Formula  Space group  System  lab value  Theory  Remark  Result
Mg2SiGeO6  Cm  -  -  HSE06@PBE  -  calculated Eg (direct) 5.269 eV
Ge2S2SeTe  P3m1  -  -  PBE+D3(BJ)  -  E_f -0.17 eV per atom
3C-silicon carbide  -  -  microindentation hardness 25.5 GPa (β), longitudinal speed of sound 11.2 km/s (cubic), Debye temperature 1200 K (3C, quoted as acoustic-phonon Debye temperature, approximate); SiC (phase not stated): transverse speed of sound 7.74 km/s (ceramic, SiC-B grade, density 3.23 g/cm3)  PET-OMat-S (machine-learned potential)  -  estimated Vickers hardness (empirical correlation) 28.01 GPa; vL (polycrystal) 12.01 km s⁻¹; shear sound speed (polycrystalline) 7.640 km s⁻¹; Debye temperature from elastic constants 1143 K
kesterite-type CZTS  -  [001] axis strained uniaxially by -1.5%  unstrained Cu2ZnSnS4 (I-4): volume 20.02 Å³/atom (293 K, diffraction)  PBE  -  mean atomic volume 20.6 Å³/atom
In3Ga3N4As2  P3m1  +1% (10-10) biaxial strain  -  WC  -  D(E) averaged from about 0.4 eV below to about 0.4 eV above EF 0.084 states/eV per atom
Nb2CrFe  P4/mmm  -  -  SevenNet-0 (machine-learned potential)  -  E_f -0.10 eV per atom
isoferroplatinum (FePt3)  -  lattice fixed to that of VPt3  unstrained FePt3 (disordered fcc, Fm-3m): saturation moment per atom 1 μB (disordered by cold working, low temperature)  r2SCAN  -  magnetic moment per atom 1.18 Bohr magnetons per atom
GeSSe  -  free-standing 2D crystal, in-plane uniaxial ε = +2.4%, ⊥ shortest lattice translation  -  LDA  without LO-TO splitting  highest optical phonon frequency at Γ 368 1/cm